First-principles data

In3AlN4 [R3m] by GFN1-xTB (tight binding) -> shear modulus (Hill average) 32.32 GPa, Young's modulus (Hill average) 85.45 GPa, elastic constant C11 125.8 GPa, elastic constant C12 58.29 GPa, elastic constant C13 54.06 GPa, elastic constant C33 135.1 GPa
Al3As2Sb [P3m1, No. 156] by r2SCAN -> volume 25.0 Å³ per atom
NiSi2 [Fm-3m, No. 225], -2% equibiaxial strain in (111) by WC -> density of states within about 0.2 eV of the Fermi level 0.306 states/eV per atom, mean Fermi velocity 6.286 10⁵ m/s
Cd2SSeTe2Zn2 [P3m1, No. 156] by HSE06 -> calculated smallest direct gap 1.655 eV
ScBi2FeO6 [R3] by PBE (remark: doubtful) -> hole mass (harmonic mean over directions) 2.922 m_e
MgNi2Zn [Fm-3m, No. 225], using the MgNi2Sn cell parameters by r2SCAN -> net magnetic moment 0.11 μB per atom
CdCu2 [I4/mmm, No. 139] by PET-MAD-S 1.6 (machine-learned potential) -> formation energy 0.05 eV per atom [measured: CdCu2 (MgZn2 type (C14), P63/mmc): formation enthalpy -6.4 kJ/mol, or -0.022 eV/atom (298 K)]
IrNi [R-3m, No. 166] by LDA -> density of states within about 0.4 eV of the Fermi level 1.477 states/eV per atom
B2FePd3 [Fmm2, No. 42] by PBE (remark: not the ground state) -> density 9.633 g/cm³, mean distance to the nearest neighbour 2.294 Å, lattice constant a 4.726 Å, lattice constant b 7.673 Å, lattice constant c 7.544 Å, mean distance from the Pd site to its 15 nearest neighbours 2.698 Å
Co3PdTe4 [P2/m, No. 10], -3.6% equibiaxial strain in (100) by MACE-MPA-0 (machine-learned potential) -> energy relative to the unstrained cell 30.78 meV/atom, mean in-plane stress, positive in tension -7.173 GPa
MoSe3TeW, sheet, uniaxially strained in-plane by -0.75%, normal to a shortest lattice vector by PBEsol (remark: doubtful) -> mean electron effective mass 0.52 electron masses
GeSe2Zn [P4mm, No. 99] by SCAN -> density of states within about 0.2 eV of the Fermi level 0.191 states/eV per atom, mean Fermi velocity 5.618 10⁵ m/s
BaO6SrTi2 [Pm, No. 6] by PBE -> lattice constant a 4.041 Å, lattice constant b 3.959 Å, lattice constant c 8.073 Å, density 5.357 g/cm³, mean distance to the nearest neighbour 2.060 Å, β of the conventional cell 90.39 °
F4FeLi [P21/c, No. 14] by r2SCAN -> calculated gap between filled and empty bands at the mesh's k-points, which can be wider than the band gap (0 if under 0.1 eV) 2.75 eV
CrN2Ti [P4/mmm, No. 123], -1.2% equibiaxial strain in (110) by LDA -> density of states within about 0.2 eV of the Fermi level 0.556 states/eV per atom, mean Fermi velocity 3.989 10⁵ m/s, spin polarisation near the Fermi level 28.54 %, largest spin moment on one atom 1.931 μB, energy relative to the unstrained cell 6.276 meV/atom, mean in-plane stress, positive in tension -9.538 GPa
EuN2Sn [P3m1, No. 156], -2% equibiaxial strain in (10-10) by PBE -> volume 18.1 Å³ per atom
Br2Sn, sheet by PBE -> ionization potential 6.34 eV
AsSbSe3 [Pnma] by r²SCAN+D4 -> formation energy -0.19 eV per atom
Hf3O8V [Amm2, No. 38] by PBE -> density 9.090 g/cm³, mean distance to the nearest neighbour 1.998 Å, lattice constant a 3.517 Å, lattice constant b 7.105 Å, lattice constant c 10.45 Å, mean distance from the V site to its 4 nearest neighbours 1.949 Å
N2TiZr3 [Pm, No. 6] by PBEsol -> density of states within about 0.4 eV of the Fermi level 0.540 states/eV per atom
MnPtNi2 [Pmm2] by PBE -> density of states within about 0.2 eV of the Fermi level 1.048 states/eV per atom, mean Fermi velocity 2.429 10⁵ m/s, spin polarisation near the Fermi level -14.53 %, largest spin moment on one atom 3.413 μB
GeO6Si2 [C2, No. 5], -2.4% equibiaxial strain in (001) by rigid-ion Morse (force field) -> volume 13.1 Å³ per atom
Li2ScTa [Pmm2] by SevenNet-l3i5 (machine-learned potential) -> formation energy 0.36 eV per atom
4H-SiC [P63mc], +1.6% biaxial strain in the (11-20) plane by EDIP (force field) -> volume 10.6 Å³ per atom [measured: unstrained SiC (R3m): volume 10.36 Å³/atom (diffraction)]
HS [Fm-3m] by r²SCAN+rVV10 -> formation energy 1.19 eV per atom
HfCo2PdSi4 [Pm], -2.25% biaxial strain in the (010) plane by PBE -> lattice constant a 5.865 Å, lattice constant b 3.097 Å, lattice constant c 6.276 Å, density 7.720 g/cm³, mean distance to the nearest neighbour 2.373 Å, shortest distance from Si to its first shell of neighbours 2.272 Å
A15 V3Pb [Pm-3n] by PET-OMAD-S (machine-learned potential) -> lowest optical phonon at the zone centre (negative if imaginary) 54.34 cm⁻¹
AgIn2KSe4 [I-4, No. 82] by PBE -> calculated smallest direct gap 0.586 eV
tetragonal Mo2N, +1.5% equibiaxial strain in (001) by PBEsol -> density of states within about 0.2 eV of the Fermi level 0.676 states/eV per atom, energy relative to the unstrained cell 8.042 meV/atom, mean in-plane stress, positive in tension 7.282 GPa
Al7CoW4 [Imm2, No. 44] by MACE-MPA-0 (machine-learned potential) -> formation energy -0.04 eV per atom
GePdRuSi [P21, No. 4] by WC -> density of states within about 0.2 eV of the Fermi level 0.158 states/eV per atom
Br5KSn2 [I4/mcm, No. 140] by LDA -> calculated smallest direct gap 2.383 eV